Calculated properties

crystal & space group & theory & volume [Å³/atom] & observed \\
\hline
PtTe & P6$_{3}$/mmc & DFT (r2SCAN) & 21.9 & volume 19.93 Å³/atom (diffraction) \\